{"formula": "CMn6", "sg": "P-31m", "xc": "DFT-HSE06", "bulk modulus B [GPa]": 340}
{"formula": "Co5FePd2", "sg": "I4/mmm", "case": "at 1.5 gigapascals", "xc": "DFT-PBEsol", "power reflection coefficient at 589 nm [%]": 71.39, "refractive index at a wavelength of 589 nm": 2.495, "k (589 nm)": 4.762, "refractive index at a wavelength of 193 nm": 1.093, "k (193 nm)": 1.897}
{"formula": "AsC2Hf4In", "sg": "P-6m2", "xc": "DFT-PBEsol", "average volume per atom [Å³ per atom]": 16.3}
{"formula": "MgGaInSe2STe", "sg": "P1", "xc": "DFT-HSE06", "average volume per atom [Å³ per atom]": 28.0}
{"formula": "TaMo2W3Al2", "sg": "C2", "case": "-1.5% biaxial strain in the (001) plane", "xc": "EAM (force field)", "average volume per atom [Å³ per atom]": 16.5}
{"formula": "AuPtS2", "sg": "P2/m", "xc": "MACE-MPA-0 (machine-learned potential)", "E_f [eV atom⁻¹]": -0.17}
{"formula": "Bi2O8PdPt", "sg": "P2/m", "xc": "PET-OMat-S (machine-learned potential)", "softest optical mode frequency at q = 0 (negative if unstable) [cm⁻¹]": 31.63}
{"formula": "Fe2Mn2NiPdPt2", "sg": "C2/m", "xc": "DFT-HSE06", "remark": "doubtful: it relaxed to a cell whose proportions differ from the given one's by over 8%", "magnetic moment [μ_B/atom]": 2.12}
{"formula": "LiCuGa2Se2S2", "sg": "C2", "xc": "r2SCAN+rVV10", "electron band mass [m_e]": 0.20}
{"formula": "Ta6FeP2", "sg": "P-62m", "case": "+3.38% shear strain between [1-100] and [11-20]", "xc": "DFT-HSE06", "DOS within ~0.2 eV of EF [states/eV per atom]": 0.534, "total energy per atom referenced to zero strain [meV atom⁻¹]": 5.901, "shearing stress [GPa]": 3.695}
{"formula": "B2 MnPd", "case": "biaxial ε∥ = +1.2%, (001) plane", "xc": "DFT-r2SCAN", "remark": "not the ground state; doubtful", "total energy per atom referenced to zero strain [meV atom⁻¹]": -6.764}
{"formula": "HfSTe7Zr3", "sg": "P3m1", "case": "biaxial ε∥ = -1.6%, (0001) plane", "xc": "r2SCAN+D3(BJ)", "average volume per atom [Å³ per atom]": 29.1}
{"formula": "1T-HfS2", "case": "uniaxial strain ∥ [0001]: +1%", "xc": "HSE06+BSE", "binding energy Eb of the lowest-energy direct exciton [eV]": 0.272, "excitation energy of the lowest-lying bright excitonic state [eV]": 2.486}
{"formula": "C4H6O2Te2", "sg": "P-1", "xc": "DFT (LDA)", "remark": "doubtful: it includes the strain energy of another functional's geometry", "E_f [eV atom⁻¹]": -0.37}
{"formula": "HfMgNi4", "sg": "F-43m", "case": "(001)-plane biaxial strain: -3.6%, cell clamped out of plane", "xc": "optB86b-vdW", "calculated band gap [eV]": 0.00}
{"formula": "Ba4Ga", "sg": "I4/m", "xc": "PET-OMAD-S (machine-learned potential)", "remark": "without LO-TO splitting", "highest phonon wavenumber at q = 0 (without LO–TO splitting) [cm⁻¹]": 113}
{"formula": "NiRhTa5V", "sg": "P1", "case": "ordered P1 structure with 58% unlike-atom pairs", "xc": "PET-OMat-S (machine-learned potential)", "polycrystalline shear wave velocity [km/s]": 2.488, "elastic-constant Debye temperature TD [K]": 327.0}
{"formula": "Ba3Cr2O8", "sg": "R-3m", "case": "biaxial ε∥ = +2.25%, (10-10) plane", "xc": "AM05", "calculated band gap [eV]": 0.00}
{"formula": "PbS", "sg": "P63mc", "case": "-2% biaxial strain in the (0001) plane", "xc": "r2SCAN-L", "calculated Eg (direct) [eV]": 0.795, "observed": "unstrained PbS (rocksalt, Fm-3m): smallest direct gap 0.41 eV (300 K)"}
{"formula": "PSU", "sg": "P4/nmm", "xc": "PBEsol+U", "calculated band gap [eV]": 0.00, "observed": "band gap 0 eV (metallic, no gap)"}
{"formula": "TaNbMn2Ni4", "sg": "P4/mmm", "xc": "DFT-r2SCAN", "average volume per atom [Å³ per atom]": 12.7}
{"formula": "Ca2NiPdO6", "sg": "R3", "xc": "DFT-HSE06", "calculated band gap [eV]": 2.74}
{"formula": "LuAgMo2O8", "sg": "P-3m1", "xc": "DFT-r2SCAN", "remark": "doubtful", "electron band mass [m_e]": 2.23}
{"formula": "GeTe2", "sg": "P41212", "xc": "DFT-PBEsol", "E_f [eV atom⁻¹]": 0.08}
{"formula": "FeGeY", "sg": "P4/nmm", "xc": "DFT-r2SCAN", "average volume per atom [Å³ per atom]": 18.3}
{"formula": "In4Ni2Pd", "sg": "R-3m", "xc": "SevenNet-0 (machine-learned potential)", "remark": "without LO-TO splitting", "highest phonon wavenumber at q = 0 (without LO–TO splitting) [cm⁻¹]": 193}
{"formula": "Bi2FeTa6", "sg": "P-62m", "xc": "r2SCAN-L", "E_f [eV atom⁻¹]": 0.32}
{"formula": "MgHg2SeTe2", "sg": "Immm", "case": "on the lattice of MgCd2SeTe2", "xc": "WC", "calculated band gap [eV]": 0.00}
{"formula": "Mn7O12Sr", "sg": "Im-3", "xc": "DFT-PBEsol", "average volume per atom [Å³ per atom]": 10.0}
{"formula": "Ti3RuCoCu", "sg": "I4/mmm", "case": "+0.75% biaxial strain in the (001) plane", "xc": "PET-OMat-S (machine-learned potential)", "average volume per atom [Å³ per atom]": 14.3}
{"formula": "Mg3Sc2O6", "sg": "R3m", "xc": "SevenNet-l3i5 (machine-learned potential)", "second-order elastic constant C44 [GPa]": 55.43, "ν_VRH": 0.316, "longitudinal acoustic velocity (polycrystalline average) [km/s]": 8.160, "polycrystalline shear wave velocity [km/s]": 4.230, "elastic-constant Debye temperature TD [K]": 607.8}
{"formula": "O2SrTa", "sg": "C2/m", "xc": "OFR2", "E_f [eV atom⁻¹]": -1.89}